* Co7Zn4Si [Immm]: r2SCAN modulus of rigidity 75 GPa, elastic modulus (E) 197 GPa
* cubic Ba3O12Sc2W2 [Pn-3m]: HSE06 theoretical energy band gap 3.7 eV
* tetragonal BaPd5Si [P4/mmm]: r2SCAN, with faces that a learned potential relaxed and DFT didn't E_form of a 5 nm particle from MLFF-relaxed slabs not re-relaxed in DFT -0.311 eV per atom
* orthorhombic O4VZn2 [Imma]: r2SCAN net magnetization 0.0 μ_B/atom
* α-manganese monoarsenide [P6_3/mmc]: r2SCAN theoretical density 6.21 g/cc, ΔE vs. competing phases -66 meV atom⁻¹, cohesion energy 3.50 eV per atom, DOS(E_F) 0.40 per eV per atom; vs experiment: density 6.18 g/cm³
* K2MgTiO4 [I-4]: derived from HSE06, and from the study of self-trapping (r2SCAN, with the carrier's self-interaction removed), with any spin-orbit correction theoretical band gap (including any spin-orbit correction) minus the self-trapped hole level depth 3.78 eV
* monoclinic Ca2I6NaRb [C2/m]: r2SCAN+rVV10 theoretical density 3.67 g/cc, ΔE vs. competing phases 32 meV atom⁻¹, cohesion energy 3.24 eV per atom
* NiMnO2 [R-3m]: r2SCAN+U E_form -1.6 eV per atom
* alpha-tin monotelluride, start: HSE06: G₀W₀@HSE06 lowest direct HSE06+G0W0 bandgap 0.39 eV, minimum direct gap minus fundamental gap (G0W0 on HSE06) 0.00 eV; vs experiment: SnTe (rock salt, Fm-3m): band gap 0.18 eV
* trigonal Ge9Se2 [P-3m1]: r2SCAN+rVV10 net magnetization 0.0 μ_B/atom
* monoclinic CdMg2Te3 [Cc]: r2SCAN+rVV10 B_0 40 GPa
* triclinic Al3In5N10SnZn [P1], neutral N vacancy: r2SCAN (remark: unsure) ΔM_tot per vacancy 0.00 Bohr magnetons
* monoclinic CoLa2O6V [P2_1/c], (010) surface, on: anion: r2SCAN adsorption energy of atomic hydrogen on a surface anion -0.54 eV
* orthorhombic thorium ditelluride (ThTe2) [Pnma], start: r²SCAN: GW (G₀W₀@r2SCAN) theoretical energy band gap 0.8 eV
* cubic Al3Ru8Sn2Ta3 [Pm-3m]: r2SCAN net magnetization 0.0 μ_B/atom
* (C16H17ONSe)(C16H17O2N) [P1]: r2SCAN+D4 theoretical density 1.48 g/cc, ΔE vs. competing phases 187 meV atom⁻¹
* N-wollastonite (YSiO2N) [C2/c]: PBEsol, at the ground state's structure estimated E_C − E_5d(Ce³⁺) 0.59 eV
* hexagonal LiPt [P-6m2]: r2SCAN E_form -0.6 eV per atom
* orthorhombic Al4Co3Ni2Si2 [Immm]: r2SCAN (remark: the magnetic order is undecided) net magnetization 0.0 μ_B/atom
* PdCuSb2 [P-3m1], (20-21) surface: r2SCAN E_vac − E_F 4.6 eV
* tetragonal N4Pa3Sc [P4/nmm], (112) surface: r2SCAN surface energy per unit area 1.8 J/m2
* orthorhombic LaPd3Si [Imma], (121) surface: r2SCAN surface energy per unit area 1.1 J/m2
* triclinic Be3LiNaO4 [P-1]: a fit to the RPA's screening (on r2SCAN's bands) range-separation parameter μ 1.45 Å⁻¹
* orthorhombic C2Fe4Zn [Pnma]: r2SCAN cell volume per atom 10 Å^3/atom